evGW@r²SCAN run on Al2 As1 In4 P3 Sb2 (space group R3), (10-10) biaxial strain, ε = -2.25% finished: theoretical bandgap energy = 0.5 eV
r²SCAN50 run on Cs8 S1 Se1 Te2 (space group P2/m) finished: theoretical bandgap energy = 4.6 eV
r2SCAN run on titanium chromium carbide (Ti3Cr3C4) (space group P3m1) finished: theoretical bandgap energy = 0.0 eV
DD-r²SCANH run on carbon diselenide (space group P4_2/mnm), optimized at 0.5 GPa from an initial P42/mnm cell finished: theoretical bandgap energy = 4.1 eV
HSE06 run on Br1 C1 I1 N1 P1 Pb2 (space group Pm) finished: theoretical bandgap energy = 2.4 eV
HSEsol run on Bi1 Ge1 Sc1 Te4, free-standing 2D crystal finished: theoretical bandgap energy = 1.2 eV
BEEF-vdW run on Pd8Sn2Bi intermetallic (space group C2/m), -0.8% uniaxial deformation along [100] finished: theoretical bandgap energy = 0.0 eV
vdW-DF run on VSn2S4Se2 (space group C2/m), on the lattice of TaSn2S4Se2 finished: theoretical bandgap energy = 0.0 eV
HSE03 run on platinum zinc germanide (Pt2ZnGe2) (space group P-3m1), under an applied pressure of 6 GPa finished: theoretical bandgap energy = 0.0 eV
r2SCAN run on Pd2Ni intermetallic (space group P-3m1) finished: theoretical bandgap energy = 0.0 eV
r2SCAN run on Mg2Pb2SnSe5 (space group I4/mmm), at 4 GPa finished: theoretical bandgap energy = 0.2 eV
r2SCAN run on Au2CuAl4 intermetallic (space group C2/m), under an applied pressure of 1 GPa (remark: doubtful: it relaxed to a cell whose proportions differ from the given one's by over 8%) finished: theoretical bandgap energy = 0.0 eV
PBEsol+DMFT run on VBPO (space group P4/nmm) finished: theoretical bandgap energy = 0.0 eV
HSE06 run on ilmenite-type MgGeO3 (space group R-3), -1% uniaxial strain along [1-100] finished: theoretical bandgap energy = 6.0 eV [experimental value: unstrained MgGeO3 (Pbca): optical gap 5.68 eV (polycrystal, 295 K, diffuse reflectance)]
HSE06 run on Mg2 Se2 Sn3 Te3 (space group Immm), (001) biaxial strain, ε = +1.5% finished: theoretical bandgap energy = 0.8 eV
PBEsol run on Au5Sn4Bi intermetallic (space group P3m1) finished: theoretical bandgap energy = 0.0 eV